Simulation summary

Task: estimate the HSE result for cubic U-Au-Cu compound UAuCu4 (space group No. 216).
Answer: theoretical energy band gap 0.0 eV
Measurements on it find a band gap of 0 eV (AuBe5 type, a metal, no gap).

Q: What does MACE-MPA-0 (machine-learned potential) give for monoclinic Na4Y2ScInS8 (space group No. 12)?
A: The Hill shear modulus is 25.99 GPa, the E_VRH is 65.10 GPa, the Poisson's ratio from the Hill-averaged bulk and shear moduli is 0.252, the longitudinal acoustic velocity (polycrystalline average) is 4.944 km/s, the aggregate shear-wave velocity VS is 2.845 km/s and the Debye temperature from elastic constants is 334.8 K.

Q: What does AM05 give for orthorhombic strontium lead hafnium oxide SrPbHf2O6 (space group No. 44)?
A: The hole conductivity effective mass (directional harmonic mean) is 1.849 m0.

Q: What does optPBE-vdW give for manganese aluminum boride MAB phase ((100) plane strained biaxially by +1.2%)?
A: The atomic volume is 9 Å3/atom.
In the lab, unstrained Mn2AlB2 (Cmmm) shows a volume of 9.35 Å³/atom (diffraction).